Formula	Space group	Case	Functional	Remark	Result	lab value
NiFe	I41/amd	(101) surface, 12.5 Å film	PBEsol	-	electron work function 4.6 eV	-
Ga12Te5SeS4	P2/m, monoclinic	-	PBEsol	-	theoretical density 5.956 g cm⁻³; average distance from each atom to its closest neighbor 2.703 angstrom; unit-cell edge length a 6.778 angstrom; length of lattice vector b 3.918 angstrom; unit-cell parameter c 17.82 angstrom; lattice parameter β (conventional cell) 97.69 degrees	-
Mo2SeS3	-	isolated sheet	SCAN	doubtful	conduction band minimum below the vacuum level 4.5 eV	-
Cr2Mn	P-3m1	(0001) surface, 12.2 Å film	vdW-DF3-opt1	doubtful	electron work function 4.3 eV	-
AgBa(010)	Pnma, orthorhombic	7.3 Å thick film	PET-OMAD-S (machine-learned potential)	-	surface energy 0.4 J/m^2	-
BiLa4AsSe2	P2/m, monoclinic	neutral selenium vacancy defect (site 1 of 2), 32-site supercell	PBEsol	-	density of states within about 0.4 eV of the Fermi energy 0.535 states/eV per atom	-
GaNi2Pt(100)	I-4m2, tetragonal	7.5 Å thick film	HSE06	doubtful: it includes the strain energy of another functional's geometry	surface energy 1.9 J/m^2	-
Al3FeLa3Si2(10-10)	P-62m, hexagonal	12.2 Å thick film	HISS	doubtful: it includes the strain energy of another functional's geometry	surface energy 1.1 J/m^2	-
Pd4Rh2La2B	P4/mmm, tetragonal	-	r2SCAN	-	unit-cell edge length a 4.273 angstrom; unit-cell parameter c 8.344 angstrom	-
AgPd3Hf2	P4mm, tetragonal	neutral silver vacancy defect, 24-atom cell, chemical potentials of the pure elements	HSE06	doubtful: it includes the strain energy of another functional's geometry	ΔEf 1.7 eV	-
HfGeO4	P-421m	(100) surface, 11.6 Å film	r2SCAN	-	ionization potential (IP) 7.8 eV	-
In6TeS3Se2	P3m1	-	r2SCAN+rVV10	-	theoretical largest Eg near the Fermi energy 0.443 eV; theoretical HOMO-LUMO energy gap ΔEHL 0.443 eV	-
Zn4S3Se	P63mc	-	vdW-DF3-opt2	-	theoretical largest Eg near the Fermi energy 1.405 eV; theoretical HOMO-LUMO energy gap ΔEHL 1.405 eV	-
Al4GaB3N8	Cm, monoclinic	neutral aluminum vacancy defect (site 4 of 4), 32-site supercell	CAM-B3LYP	doubtful: the moment doesn't fit the electron count, so bands are partly filled on this k-mesh	theoretical largest Eg near the Fermi energy 3.142 eV; theoretical HOMO-LUMO energy gap ΔEHL 0.000 eV; M_tot per cell 2 μ_B; max. atomic spin moment ms 0.634 μ_B	-
Ni2ZrHfGe4	P4mm, tetragonal	tungsten substituting for zirconium, 1/4 substitution	MS0	doubtful: it includes the strain energy of another functional's geometry	substitutional energy 2.7 eV	-
Al4Y5La	P4/mmm, tetragonal	-	r2SCAN+SOC	-	density of states within about 0.2 eV of the Fermi energy 0.583 states/eV per atom	-
Rh3Cr2	I4/mmm, tetragonal	-	HSE06	-	density of states within about 0.2 eV of the Fermi energy 0.621 states/eV per atom	-
Sn2MoO6(001)	P42/mnm, tetragonal	19.4 Å thick film	PBEsol	-	net magnetic moment μ 0.1 μB/atom	-
Pt2Te2Se3S5	P1, triclinic	-	r2SCAN	doubtful: the gap is so narrow that the bands may be inverted	orientationally averaged effective hole mass (harmonic average) 0.704 mₑ	-
AuRb4I2Cl	P2/m, monoclinic	-	r2SCAN+D3(BJ)	-	theoretical largest Eg near the Fermi energy 3.738 eV; theoretical HOMO-LUMO energy gap ΔEHL 3.738 eV	-
Bi2Te2Se	P21/m	(010) surface, 4.3 Å film	PBEsol	-	theoretical minimum vertical band gap 0.782 eV	bulk Bi2Te2Se (kawazulite, rhombohedral tetradymite-type, R-3m): band gap = 0.3 eV (single crystal, 295 K, infrared reflectance with Kramers-Kronig analysis)
Zn3AuIr2(101)	P4/mmm, tetragonal	11.6 Å thick film	r2SCAN+SOC	doubtful: it includes the strain energy of another functional's geometry	surface energy 1.9 J/m^2	-
2H-GaS	-	germanium substituting for sulfur, 1/16 substitution	LDA	doubtful: it includes the strain energy of another functional's geometry	substitutional energy 3.3 eV	-
ZnCu3S4	P-43m	-	PET-OMAD-S (machine-learned potential)	-	vt (polycrystal) 1.855 km/s; elastic-constant Debye temperature TD 241.7 K	-